DFT results

Calculations on Cr3Mn2ZnSi9 [#107] with r2SCAN yield a formation energy of -0.20 eV/atom. Calculations on Mg5TaO3N3 [#12] with r2SCAN+rVV10 yield a net magnetic moment of 0.00 μB/atom. With r2SCAN, from the optical spectrum, we obtain for Cu3Sb [Fm-3m] a plasma energy of the free electrons of 4.77 eV. Calculations on Pt3Ge [#140] with r2SCAN yield a width of the hyperbolic range of photon energy of 0.00 eV, a chroma C* of 1, a lightness L* of 80, a redness a* of 1, a yellowness b* of 0.00 and a least plasma energy over polarisations of 1.70 eV. Calculations on KBr2Cl [#129] with r2SCAN+rVV10 yield a volume of 34.8 Å³/atom. With r2SCAN+rVV10, we obtain for ZnTe [F-43m] a calculated Kane energy of the transition across the least direct gap of 15.08 eV and a calculated height of the onset of absorption above the band gap of 0.05 eV. Calculations on YbTe2 [#129] with r2SCAN+rVV10 yield a volume of 29.0 Å³/atom. Calculations on Na3AlF6 [#148] with r2SCAN+rVV10 (remark: without LO-TO splitting) yield a highest zone-center phonon frequency of 599 cm-1. In experiments on Na3AlF6 (P21/c), the highest zone-centre phonon is 608 cm⁻¹ (powder, 295 K, ATR infrared). With r2SCAN, we obtain for SrSn3S4 [#160] a density of 4.33 g/cm³ and a cohesive energy of 3.88 eV/atom. Calculations on Zr2HCl4 [#6] with r2SCAN, from the Fermi surface yield a mean plasma frequency of 1.68 eV. With HSE06, we obtain for Cd2WS4Br2 [Cm] a calculated least direct gap of 2.15 eV. Calculations on CsSi4(SeH)3Se7 [#1] with r2SCAN+rVV10 yield a net magnetic moment of 0.00 μB/atom. Calculations on Ba2PbWO6 [Fm-3m] with HSE06 yield a net magnetic moment of 0.00 μB/atom. Calculations on LiCe2HO3 [Immm] with r2SCAN (remark: the magnetic order is undecided) yield a net magnetic moment of 0.00 μB/atom. With r2SCAN, we obtain for Zr2Nb2MoAl [#12] (remark: the magnetic order is undecided) a largest atomic moment of 0.24 μB, a magnetisation of 0.08 T, a size of the spin polarisation at Fermi level of 2 % and a lead of parallel spins over the best other order of 3 meV per magnetic atom. Calculations on RbSrAu2Sb2 [#164] with PBEsol yield a phonon-limited resistivity at 300 K along the best direction of 14.23 μΩ cm, a ratio of the highest to the lowest resistivity by direction of 775.05, a phonon-limited resistivity at 77 K by Ziman's formula of 4.41 μΩ cm, a rise of the phonon-limited resistivity with temperature at 300 K of 0.345 % per K, a Drude lifetime of the electrons at 300 K of 19.1 fs and a plasma energy in PBEsol of 3.46 eV. With r2SCAN, we obtain for GaRhO3 [R3c] a net magnetic moment of 0.00 μB/atom. With r2SCAN, from the optical spectrum, we obtain for CaLuPd2 [#225] a plasma energy of the free electrons of 6.26 eV. Calculations on I2O5 [#14] with r2SCAN+D4 yield a net magnetic moment of 0.00 μB/atom. Calculations on ScNi2GaAl4 [I4/mmm] with r2SCAN yield a density of 4.87 g/cm³, an energy above competing phases of 40 meV/atom, a cohesive energy of 4.41 eV/atom and a states at Fermi level of 0.34 per eV per atom. With r2SCAN, averaged at 300 K, we obtain for chalcopyrite-type BeSiP2 a mean hole mass of 0.43 mₑ. Calculations on SnS [#11] with r2SCAN+rVV10 (remark: without LO-TO splitting) yield a highest zone-center phonon frequency of 244 cm-1. With r2SCAN, we obtain for SrSiP2 [#122] a density of 3.21 g/cm³. With r2SCAN+rVV10, from the Fermi surface, we obtain for CsPt2Ge2 [#139] a mean plasma frequency of 3.43 eV.